{"formula": "L10 MnRh", "xc": "HSE12", "magnetic moment per atom [μB per atom]": 2.53}
{"formula": "Mg1 Pb2 Se4 Zn1", "sg": "P-42m", "xc": "PBEsol", "remark": "doubtful: the cell is unstable against strain in DFT", "elastic stiffness c11 [GPa]": 44.99, "elastic stiffness c12 [GPa]": 36.99, "elastic stiffness c13 [GPa]": 40.33, "elastic stiffness c33 [GPa]": 60.90, "elastic stiffness c44 [GPa]": -20.92}
{"formula": "Au1 O2 Sc1", "sg": "R-3m", "case": "+2% (0001) biaxial strain", "xc": "SCAN+rVV10", "atomic volume [A^3/atom]": 14.1}
{"formula": "Pt2 Ta5 Ti1", "sg": "P-4m2", "xc": "PBEsol+DMFT", "largest persistent d-electron local moment in the paramagnet [μB]": 0.076, "maximum equal-time d-shell moment [μB]": 1.586, "mass enhancement factor": 1.014}
{"formula": "As2 Ca1", "sg": "C2/m", "xc": "LDA", "remark": "doubtful: it includes the strain energy of another functional's geometry", "energy relative to the P21/m phase [meV per atom]": 105.4}
{"formula": "Co2 Mo3 Ni1", "sg": "P-6m2", "case": "using the Mo3Ru2Ni cell parameters", "xc": "HSE06", "calculated band gap [eV]": 0.00}
{"formula": "C1 Ge2 Si3", "sg": "I-4m2", "xc": "GFN1-xTB (tight binding)", "remark": "without LO-TO splitting", "ω_max(Γ) [cm⁻¹]": 458}
{"formula": "Al1 Ga1 N3 Sc1", "sg": "Imm2", "case": "at p = 2.5 GPa", "xc": "HSE06", "calculated band gap [eV]": 2.97}
{"formula": "Ga3 Ru1 Sr1", "sg": "I4mm", "xc": "OFR2", "atomic volume [A^3/atom]": 20.0}
{"formula": "NaCl-type MgSe", "case": "ε_[001] = +2.4%, uniaxial", "xc": "LDA (VWN)", "calculated band gap [eV]": 1.50, "experiment": "unstrained MgSe (zinc blende, F-43m): band gap 4.05 eV (300 K)"}
{"formula": "Al2 B2 Ca1 O7", "sg": "R32", "case": "at p = 4 GPa", "xc": "HSE06+BSE", "electron–hole binding energy of the lowest direct excitonic state [eV]": 1.185, "first bright exciton energy EX [eV]": 5.470, "BSE refractive index at 589 nm": 1.644}
{"formula": "In3 P1 Se2 Te2 Zn1", "sg": "P1", "xc": "LDA", "remark": "doubtful: it includes the strain energy of another functional's geometry", "ZnIn3PTe4–ZnIn3PSe4 mixing energy (P1 endmembers as reference) [meV per atom]": 6.296}
{"formula": "In2 P2 Sr1", "sg": "R-3m", "xc": "PBEsol", "shear modulus (VRH average) [GPa]": 35.41, "E_Hill [GPa]": 87.83, "elastic stiffness c11 [GPa]": 111.8, "elastic stiffness c12 [GPa]": 26.30, "elastic stiffness c13 [GPa]": 31.78}
{"formula": "In1 Sc3", "sg": "P6_3/mmc", "case": "using the Ti3In cell parameters", "xc": "HSE06", "average DOS within approximately ±0.2 eV of the Fermi level [states/eV per atom]": 1.165}
{"formula": "Hf2 Mg1 Pt2", "sg": "Immm", "xc": "AM05", "atomic volume [A^3/atom]": 18.2}
{"formula": "Cu1 Fe1 O6 Sr2", "sg": "R-3", "xc": "PBEsol", "magnetic moment per atom [μB per atom]": 0.34}
{"formula": "O3 P2", "sg": "R3m", "xc": "HSE06+D3", "atomic volume [A^3/atom]": 17.1, "experiment": "O3 P2 (P21/m): volume 16.60 Å³/atom (diffraction)"}
{"formula": "Sc2SSe2", "sg": "Immm", "case": "+1.5% biaxial strain in the (001) plane", "xc": "MS0", "atomic volume [A^3/atom]": 24.2}
{"formula": "Ba3 La4 O9", "sg": "R32", "xc": "LDA", "calculated minimum direct energy gap [eV]": 2.770}
{"formula": "Br1 Cl3 Sn1", "sg": "Pmn2_1", "case": "at p = 4.5 GPa", "xc": "revM11", "calculated band gap [eV]": 9.16}
{"formula": "Al1 As1 O4", "sg": "Cmcm", "xc": "PET-OMAD-S (machine-learned potential)", "lowest zone-center optical phonon frequency (negative if imaginary) [cm⁻¹]": 154.1, "average κL at 300 K [W m⁻¹ K⁻¹]": 17.60, "directionally averaged lattice thermal conductivity at 300 K without isotope scattering [W m⁻¹ K⁻¹]": 17.61}
{"formula": "In3 Ni2", "sg": "P-3m1", "xc": "PBEsol", "remark": "without LO-TO splitting", "ω_max(Γ) [cm⁻¹]": 214}
{"formula": "L12 TiAl3", "sg": "Pm-3m", "case": "+0.5% biaxial strain in the (001) plane", "xc": "PBEsol", "remark": "without LO-TO splitting", "ω_max(Γ) [cm⁻¹]": 350}
{"formula": "Cd1 Mg1 S2", "sg": "R3m", "case": "-0.75% (0001) biaxial strain", "xc": "GLLB-SC", "calculated band gap [eV]": 3.58}
{"formula": "As2 In4 N1 P1", "sg": "Cm", "xc": "r2SCAN", "atomic volume [A^3/atom]": 24.1}
{"formula": "Lu2 Mg1 O6 Ti1", "sg": "R-3", "xc": "TPSS", "remark": "doubtful: it includes the strain energy of another functional's geometry", "formation energy from the elements [eV/atom]": -3.29}
{"formula": "Ag3 Au1", "sg": "Fmmm", "xc": "HSE06", "average DOS within approximately ±0.4 eV of the Fermi level [states/eV per atom]": 0.235}
{"formula": "Al5 Cu1 Pt2", "sg": "Pm", "xc": "SCAN", "remark": "doubtful: it includes the strain energy of another functional's geometry", "formation energy from the elements [eV/atom]": -0.67}
{"formula": "Al2 Ba1 S4", "sg": "Ama2", "xc": "r2SCAN", "atomic volume [A^3/atom]": 26.4}
{"formula": "As1 Ga3 In1 N1 P2", "sg": "Pmm2", "case": "+3% (001) biaxial strain", "xc": "PBEsol", "lowest zone-center optical phonon frequency (negative if imaginary) [cm⁻¹]": 75.69}
{"formula": "AlIn3S8", "sg": "Cm", "xc": "r2SCAN+D3(BJ)", "S-site bond distance averaged over the first neighbor shell [angstrom]": 2.398}
{"formula": "O2 Sr1", "sg": "Immm", "case": "at p = 5 GPa", "xc": "HSE06", "atomic volume [A^3/atom]": 14.5, "experiment": "O2 Sr1 (I4/mmm) at ambient pressure: volume 13.76 Å³/atom (diffraction)"}